First-principles data

According to hybrid DFT (HSE06), Li2WO4 in I-42d has a computed band gap E_g of 6.5 eV. When Li2WO4 (R-3) is measured, the optical gap is 3.5 eV (indirect-transition Tauc fit, Kubelka-Munk Tauc plot).

According to hybrid DFT (HSE06), Li2S in P6_3/mmc has a computed band gap E_g of 4.7 eV.

At the DFT (r2SCAN) level, LaCl2F in C2/c shows a computed band gap E_g of 4.9 eV.

At the DFT (r2SCAN) level, Gd3O4F in R-3m shows a computed band gap E_g of 4.5 eV.

At the hybrid DFT (HSE06) level, CaBe(CO3)2 in C222_1 shows a computed band gap E_g of 7.2 eV.

According to r2SCAN+rVV10, Cs2PtI4Cl2 in I4/mmm has a computed band gap E_g of 0.5 eV.

According to GW (G0W0 from r2SCAN), RbSrCl3 in R-3 has a computed band gap E_g of 8.6 eV.

According to DD-r2SCANH with spin-orbit coupling, Lu3O3(BO3) in C2/m has a computed band gap E_g of 7.3 eV.

At the DFT (r2SCAN) level, Y2BeSi3 in P6/mmm shows a computed band gap E_g of 0.0 eV.

At the hybrid DFT (HSE06) level, AgAsP2S6 in P-31c shows a computed band gap E_g of 2.0 eV.

At the hybrid DFT (HSE06) level, CdNiF6 in R-3 shows a computed band gap E_g of 4.2 eV.

At the hybrid DFT (HSE06) level, Tl2PbSnTe4 in I-42m shows a computed band gap E_g of 0.6 eV.

According to hybrid DFT (HSE06), RbAu2Br7 in C2/c has a computed band gap E_g of 1.4 eV.

According to r2SCAN+U, FeSn(BO3)2 in R-3 has a computed band gap E_g of 2.5 eV.

According to r2SCANh, CrBO3 in R-3c has a computed band gap E_g of 4.0 eV.

According to hybrid DFT (HSE06), LiAlF4 in P2_1/c has a computed band gap E_g of 10.1 eV.

At the DD-r2SCANH level, MgSiF6 in R-3 shows a computed band gap E_g of 14.8 eV.

At the r2SCANh level, LiScPb in F-43m shows a computed band gap E_g of 1.3 eV.

At the DFT (r2SCAN) level, Zn2Ni3FeO8 in C2/m shows a computed band gap E_g of 0.0 eV.

According to hybrid DFT (HSE06), K4BeAs2 in R-3m has a computed band gap E_g of 1.5 eV.

At the hybrid DFT (HSE06) level, Li2ZrSiO5 in P4/nmm shows a computed band gap E_g of 6.5 eV.

According to hybrid DFT (HSE06), LiYTe2 in P3m1 has a computed band gap E_g of 2.1 eV.

According to DD-r2SCANH with spin-orbit coupling, double perovskite Sr2InSbO6 has a computed band gap E_g of 4.8 eV. Measurements on it find a band gap of 4.2 eV (powder, diffuse reflectance).

According to r2SCAN+U, MoP2O7 in Pa-3 has a computed band gap E_g of 1.3 eV.